Simulation summary

| Compound | Space group | System | experiment | Functional | Remark | Result |
|---|---|---|---|---|---|---|
| CoMnSb$_6$ | C2/m, monoclinic | - | - | PET-OMat-S (machine-learned potential) | - | G$_{Hill}$ 45.09 GPa; VRH-averaged elastic modulus E 108.9 GPa; polycrystalline Poisson's ratio ν (Hill average) 0.207; longitudinal wave speed c$_L$ in a polycrystal 4.151 km s⁻¹; transverse elastic wave velocity in the polycrystal 2.521 km s⁻¹; θ$_D$^el 284.8 K |
| Nb$_4$ZrC$_2$N$_3$ | R3m, rhombohedral | (0001) biaxial strain, ε = +0.8% | - | PET-MAD-S 1.6 (machine-learned potential) | - | energy difference ΔE with respect to the unstrained lattice 1.579 meV per atom; ⟨σ$_∥$⟩ (tension positive) 2.951 GPa |
| trigonal Te | P3121 | +2% biaxial strain in the (0001) plane, other dimensions held | unstrained Te (P3121): band gap = 0.33 eV | PBE+D4 | - | calculated E$_g$ 0.25 eV |
| Ru$_4$NbTa$_3$ | I4/mmm, tetragonal | - | - | DFT-LDA | - | average DOS within approximately ±0.2 eV of the Fermi level 0.882 states/eV per atom |
| WSiC$_2$ | R3m, rhombohedral | - | - | RPBE | - | calculated E$_g$ 0.00 eV |
| AgCr$_4$NaO$_8$ | Pmmn, orthorhombic | - | - | PBE+U | - | E$_f$ -1.94 eV per atom |
| Li2RhAl | F-43m | +3.6% uniaxial strain along [110] | unstrained Li2RhAl (F-43m): volume = 13.57 Å³/atom (diffraction) | r²SCAN | - | V/N 13.5 Å3/atom |
| KCsCl$_2$ | R$\bar{3}$m, rhombohedral | (0001) biaxial strain, ε = -0.5% | - | MS2 | - | calculated smallest direct gap 5.595 eV |
| Sn$_3$Hf$_2$O$_{10}$ | R$\bar{3}$m, rhombohedral | - | - | SevenNet-l3i5 (machine-learned potential) | - | bulk modulus 158 GPa |
| SnCSi$_2$O$_8$ | C2, monoclinic | (001) biaxial strain, ε$_∥$ = -2.25%, ε$_⊥$ = 0 | - | GGA-PBEsol | doubtful: it includes the strain energy of another functional's geometry | energy difference ΔE with respect to the unstrained lattice -10.21 meV per atom |
| MgCaAsBr | Pmm2, orthorhombic | - | - | GGA-PBEsol | without LO-TO splitting | maximum zone-center phonon frequency (no LO-TO splitting) 338 cm⁻¹ |
| Bi2SSeTe | - | sheet | - | PBE+D3(BJ) | doubtful | IP 5.89 eV |